DFT results

Task: estimate the MS2 result for LiSn2As2 (space group R-3m).
Answer: length of lattice vector a 3.995 Å and c lattice constant 25.350 Å

Q: What does B3LYP give for Na2Mg(CO3)2 (space group R-3)?
A: The isotropic shear modulus is 36.8 GPa, the E (polycrystalline average) is 93.3 GPa, the Poisson's ratio (polycrystalline average) is 0.267, the second-order elastic constant C11 is 174 GPa, the second-order elastic constant C12 is 45.6 GPa and the second-order elastic constant C13 is 24.0 GPa.

Task: estimate the r2SCAN0 result for rhombohedral AlLaO3.
Answer: bulk modulus B0 212 GPa
As measured, it has a bulk modulus of 177 GPa (rhombohedral perovskite, XRD).

Q: What does optB86b-vdW give for delafossite GaCuO2 (space group No. 166)?
A: The volume per atom is 11 A^3/atom.
In the lab, it shows a volume of 11.32 Å³/atom (diffraction).

Q: What does HSE06 give for RTA (RbTiO5As) (remark: of the electrons alone, at long wavelengths)?
A: The real part of the refractive index is 1.80 and the birefringence is 0.0755.
As measured, it has a refractive index of 1.8114 (single crystal, at 1064 nm, middle principal value, 293 K) and a size of the birefringence of 0.0782 (at 1064 nm).

Task: estimate the LAK result for empressite (AgTe) (remark: it relaxed far from the starting structure).
Answer: calculated minimum direct band gap 0.73 eV
When it is measured, the band gap is 0.73 eV (orthorhombic).

Q: What does BEEF-vdW, with its ensemble's spread give for tolbachite (CuCl2)?
A: The ΔEf is -0.6 eV/atom.
When it is measured, the formation enthalpy is -220.1 kJ/mol (298 K).

Task: estimate the HSE06 result for UO2 (space group No. 225) (lattice parameters and atomic positions from r2SCAN+U).
Answer: calculated minimum direct band gap 2.47 eV
Experiment gives UO2 (Fm-3m) a band gap of 1.87 eV (approximate value).

Task: estimate the mBJ result for EuBiW2O9 (space group Pnma) (on the r2SCAN structure).
Answer: calculated band gap 1.6 eV

Q: What does PBE+D3 give for α-CeC2?
A: The volume per atom is 15 A^3/atom.
In the lab, it shows a volume of 16.21 Å³/atom (diffraction).

Q: What does rev-vdW-DF2 give for B2 IrY?
A: The local spin moment on Ir is 0.00 μB.

Q: What does PET-MAD (a learned potential that was trained on r2SCAN), at its own relaxed structure and not DFT's give for rock-salt HfN?
A: The volume per atom is 12 A^3/atom.
In the lab, HfN (Fm-3m) shows a volume of 11.53 Å³/atom (diffraction).

Task: estimate the vdW-DF2 result for orthorhombic MnGdO3.
Answer: ΔEf -2.9 eV/atom

Q: What does PBE+U give for BaMnO3 (space group P63mc) (remark: without LO-TO splitting)?
A: The highest optical phonon frequency at Γ is 623 cm⁻¹.
As measured, it has a highest zone-centre phonon of 660 cm⁻¹ (single crystal, 295 K, Raman).

Task: estimate the RPBE result for trigonal Bi2Mg3.
Answer: bulk modulus B0 34 GPa
When it is measured, the bulk modulus is 37 GPa (trigonal CaAl2Si2-type, 300 K, equation of state fit to powder XRD).

Task: estimate the r2SCAN0 result for orthorhombic HfSrO3 (space group No. 62).
Answer: calculated minimum direct band gap 7.03 eV
When HfSrO3 (Pnma) is measured, the band gap is 6.1 eV (film, spectroscopic ellipsometry).

Task: estimate the r2SCANh result for Ir2Gd (space group No. 227).
Answer: local spin moment on Gd 7.16 μB

Task: estimate the revPBE result for SnMn3 (space group No. 194).
Answer: length of lattice vector a 5.598 Å and c lattice constant 4.484 Å
As measured, it has a = 5.674, c = 4.537 Å (Ni3Sn (D0_19) type, Sn-saturated at 475-635 C, X-ray diffraction).

Task: estimate the r2SCAN+rVV10 result for BeAl6O10 (space group P21/c).
Answer: ΔEf -3.3 eV/atom
Experiment gives BeAl6O10 (phase not stated) a formation enthalpy of -1344.9 kcal/mol (298 K).

Q: What does B3LYP give for half-Heusler BiPdLa?
A: The isotropic shear modulus is 31.1 GPa, the E (polycrystalline average) is 80.7 GPa, the Poisson's ratio (polycrystalline average) is 0.300, the second-order elastic constant C11 is 114 GPa, the second-order elastic constant C12 is 43.9 GPa and the second-order elastic constant C13 is 43.9 GPa.
Experiment gives it a Young's modulus of 83 GPa (half-Heusler, polycrystal, PEM).

Task: estimate the QSGW result for SnGaKSe4 (space group No. 23) (r2SCAN+rVV10 optimized structure).
Answer: calculated minimum direct band gap 3.88 eV
Experiment gives SnGaKSe4 (γ, cubic, Pa-3) a band gap of 2.1 eV.

Q: What does vdW-DF-cx give for KInTe2O6 (space group No. 62)?
A: The length of lattice vector a is 13.153 Å, the cell length b is 5.894 Å and the c lattice constant is 8.095 Å.
When it is measured, a = 13.304, b = 5.834, c = 8.251 Å (298 K, diffraction, on the paper's own axes).

Q: What does revTPSS give for rutile NiF2?
A: The calculated minimum direct band gap is 2.01 eV.
As measured, it has a band gap of 9.0 eV.

Task: estimate the r2SCAN+D3 result for Sn2Mn (space group No. 140).
Answer: ΔEf 0.0 eV/atom
Measurements on it find a formation enthalpy of -27.4 kJ/mol, or -0.0947 eV/atom (tetragonal, 298 K).